Sr2Zn5Ge3 (P4mm) / r²SCAN / average atomic basin volume of strontium from Bader analysis 18.7 Å3 / average atomic basin volume of zinc from Bader analysis 17.6 Å3 / average atomic basin volume of germanium from Bader analysis 24.7 Å3
Y4Pd12Ga (Im-3m) / r²SCAN / density of states at the Fermi level 0.13 per eV per atom
CuMnSb2Se5 (Cmc21) / r²SCAN+rVV10 / magnitude of e²qQ/h at the Mn site 8.40 MHz / highest Mn NQR frequency 2.37 MHz
Cs2Rb2RuO4 (C2/m) / r²SCAN / energy above the convex hull 0.0 meV per atom / E_coh 3.64 eV atom⁻¹ / mass density 4.88 g cm⁻³
LaPtSb (P63mc) / r²SCAN+rVV10 / density of states at the Fermi level 0.20 per eV per atom
RbBa4F10 (I4/mmm) / r²SCAN / formation enthalpy -3.70 eV atom⁻¹
PaIrPd2 (P4/mmm) / r²SCAN / DOS(E_F) (with SOC) 0.16 per eV per atom
Pt4GaAl3 (R3) / r²SCAN / ε_2^inter(3 eV) 16 / ε_2^inter(5 eV) 7.5
quadruple perovskite ErCu3Fe4O12 / r²SCAN / mean Fe spin magnetic moment including the spin polarization it induces 4.62 μB
Ba2RhCuSb2 (P-6m2) / HSE / calculated energy gap 0.00 eV
C22H20N6O10Zn (P-1) / r²SCAN+rVV10 / V_zz(Zn) -5.52 ×10²¹ V/m² / zinc electric field gradient (EFG) asymmetry parameter 0.32 / magnitude of e²qQ/h at the Zn site 16.3 MHz / highest Zn NQR frequency 4.79 MHz
Zn4(P2Se6)3 (C2/m) / r²SCAN+rVV10 shifted to the HSE06 gap / refractive index at 43° from [001] at a wavelength of 589 nm 2.72 / n (λ = 589 nm, E at 37° to a) 2.90 / RI at 589 nm (along b) 2.98
C24H38Si2 (P-1) / HSE / calculated energy gap 3.65 eV
NiCo5O12 (P-1) / r²SCAN+U+rVV10 / highest spin moment in any atom-centred sphere 1.03 μB
Mg6RhBi2 (Immm) / r²SCAN+rVV10 / Mg–Rh nearest-neighbor distance 2.59 Å / Mg–Bi nearest-neighbor distance 3.00 Å
MnCoIrSn (F-43m), 193Ir Mössbauer effect / r²SCAN / chemical isomer shift of Ir relative to iridium metal -0.29 mm/s / Ir Mössbauer ΔE_Q 0.00 mm/s
Y3Zn4Al2 (C2/m) / r²SCAN / G 53.7 GPa / Young modulus 130 GPa / Poisson's ratio ν 0.21 / mass density 5.26 g cm⁻³ / bulk modulus 73.8 GPa / A^U 0.49
Zn2(SO3)(SO4) (P-1) / r²SCAN / C44 36.0 GPa / C55 35.9 GPa / C66 25.4 GPa / C14 2.7 GPa / C15 4.0 GPa / C16 -11.8 GPa
Ru3GaGe2 (P4/mmm) / r²SCAN / Ru–Ge nearest-neighbor distance 2.56 Å / Ru–Ga nearest-neighbor distance 2.63 Å
Ni2Pt2GeSi (P4mm) / r²SCAN / avg. Im ε_inter for λ from 800 to 2500 nm 30
In2SiTe (I-42d) / r²SCAN+rVV10 / ratio of bulk modulus to shear modulus 2.18 / compressional wave velocity 3.92 km/s / transverse sound velocity 2.09 km/s / Debye sound velocity v_D 2.33 km/s / T_D 220 K / minimum phonon thermal conductivity 0.45 W/m·K
YRh5SnP2 (P4/mmm) / r²SCAN / R at λ = 450 nm 51 % / R at λ = 550 nm 66 % / R at λ = 633 nm 67 % / R at λ = 650 nm 67 %
Ag2TeS3 (Cmc21) / r²SCAN+rVV10 / volume per atom 25.1 Å³ per atom; vs observed: Ag2TeS3 (Cc): volume = 22.90 Å³/atom (diffraction)
Lu2Ir3Si5 (Ibam), 193Ir Mössbauer spectrum / r²SCAN / average isomer shift relative to Ir metal 0.67 mm/s
BiFeSc2O6 (R3) / r²SCAN+U / average atomic basin volume of bismuth from Bader analysis 17.4 Å3 / average atomic basin volume of iron from Bader analysis 8.3 Å3 / average atomic basin volume of scandium from Bader analysis 8.4 Å3 / average atomic basin volume of oxygen from Bader analysis 13.4 Å3
Ca2Au5Ga3 (P-4m2) / r²SCAN / ρλ along the worst axis 35.2 ×10⁻¹⁶ Ω m²
SrSnSi (C2/m) / r²SCAN / colour parameter L* 76 / colour parameter a* -1 / b* 0.00 / C* (CIELAB color) 1
SrCa5S6 (C2/m) / r²SCAN / V_zz(Sr) 0.25 ×10²¹ V/m² / strontium electric field gradient (EFG) asymmetry parameter 0.75 / magnitude of e²qQ/h at the Sr site 1.82 MHz / highest Sr NQR frequency 0.289 MHz
K6I5Br (C2/m) / r²SCAN+rVV10 shifted to the HSE06 gap / threshold energy for direct absorption of 1 per micrometer 5.04 eV / calculated energy difference ΔE (absorption onset minus band gap) 0.02 eV / threshold energy for direct absorption of 10 per micrometer 5.97 eV / absorption coefficient at 589 nm from direct transitions 0.00 per μm / limiting efficiency of a 0.5-micrometre-thick solar cell based on the direct absorption spectrum 0.0 %
YbO(OH) (Pnma) / r²SCAN / volume per atom 11.5 Å³ per atom
BaF4 (P21/m) / r²SCAN / bulk modulus 65 GPa
Pd4AuSe (C2/c) / r²SCAN / calculated energy gap 0.00 eV